Simulation summary

TiMoN (I4_1md), (110) slab, 4.4 Å thick by GGA-PBEsol → average nearest-neighbor distance 1.953 angstrom, vertical distance between the film's topmost and bottommost nuclei 2.963 angstrom, shortest interatomic distance 1.882 angstrom
tetragonal Pt2Si, (100) slab, 11.8 Å thick by GGA-PBEsol → γ_surf 1.83 J/m²
Zn6SSe5 (Cm), (010) slab, 12.1 Å thick by PET-OMAD-S (machine-learned potential) → γ_surf 0.39 J/m²
HfTiSe2Te2 (Pm) by r²SCAN+rVV10 → calculated energy band gap 0.00 eV
Zr2TiSe6 (C2/m), substitutional tantalum impurity at the zirconium site, 1/6 substitution by vdW-DF-cx → density of states within about 0.4 eV of the Fermi energy 0.345 states/eV per atom
double perovskite Cs2AgInBr6 (Fm-3m) by PBE+D3 → atomic volume 34.5 A^3/atom
In2NP (R3m), neutral phosphorus on the indium site (next to 1 N), 28-site supercell by DFT-LDA (remark: doubtful: the average over energy may be far from the value at the Fermi level itself, and can even change the other way) → density of states within about 0.4 eV of the Fermi energy 0.125 states/eV per atom
rhombohedral GeSe, (11-20) slab, 15.7 Å thick by MACE-MPA-0 (machine-learned potential) → γ_surf 0.18 J/m²
Hf2ZrTa3N6 (P3m1) by r²SCAN → unit cell dimension a 3.040 angstrom, lattice parameter c 16.67 angstrom
Ni2GeSi (P21), (100) surface, 13.7 Å film by GGA-PBEsol → vacuum work function 4.65 eV
Zn3Sn (Pmmn) by r²SCAN (remark: doubtful: it relaxed to a cell whose proportions differ from the given one's by over 8%) → formation energy per atom 0.13 eV atom⁻¹
MgZn3S3Se (Cm), (010) surface, 5.8 Å film by PET-MAD-S 1.6 (machine-learned potential) → γ_surf 0.51 J/m²
Ni (Fm-3m) by GGA-PBEsol → unit cell dimension a 3.462 angstrom, ρ 9.396 g/cm^3, average nearest-neighbor distance 2.448 angstrom, shortest interatomic distance 2.448 angstrom; vs experiment: a = 3.524 Å (fcc, 298 K), density 8.9 g/cm³ (cubic, 293 K)
4H hexagonal Ag, (0001) slab, 16.9 Å thick by GGA-PBEsol → vacuum work function 4.52 eV; vs experiment: Ag (Fm-3m): work function 4.6 eV
cristobalite-type GeO2 (P4_12_12) by GGA-PBE → atomic volume 15.8 A^3/atom; vs experiment: GeO2 (P42/mnm): volume 9.26 Å³/atom (diffraction)
B2CTe (R3m), 2D form, 2-layer-thick film by DFT-LDA → density of states within about 0.2 eV of the Fermi energy 0.227 states/eV per atom
ordered SnS1.5Se0.5 (Imm2) by GGA-PBE → unit cell dimension a 7.497 angstrom, cell parameter along the b axis 7.614 angstrom, lattice parameter c 10.66 angstrom
C40 NbSi2 by PET-OMAD-S (machine-learned potential) → atomic volume 14.4 A^3/atom; vs experiment: volume 14.60 Å³/atom (diffraction)
Ca3VCAs2 (P-6m2), neutral As-on-C antisite, 28-atom cell by r²SCAN → density of states within about 0.4 eV of the Fermi energy 0.559 states/eV per atom, spin polarization ratio near the Fermi energy 12.48 %, total spin moment ms of the cell 9.232 μ_B, highest spin moment of any atom 1.586 μ_B
wurtzite MgSe (P63mc), (11-20) surface, 4.2 Å film by optB88-vdW → valence band maximum below the vacuum level 6.53 eV
TiMoS2Se2 (P3m1) by r²SCAN (remark: doubtful) → density of states within about 0.4 eV of the Fermi energy 0.190 states/eV per atom
K2La2Zr3SnO12 (I4mm) by GGA-PBE → ρ 5.495 g/cm^3, average nearest-neighbor distance 2.224 angstrom, unit cell dimension a 5.842 angstrom, lattice parameter c 16.65 angstrom, average distance between Sn and its 6 nearest neighbours 2.072 angstrom, average distance between Zr and its 6 nearest neighbours 2.089 angstrom
ordered Sn0.5Ge0.5Te0.75Se0.25 (Cm) by r²SCAN → formation energy per atom -0.17 eV atom⁻¹
PtPd (I41/amd), (110) surface, 5.6 Å film by rev-vdW-DF2 → vacuum work function 5.43 eV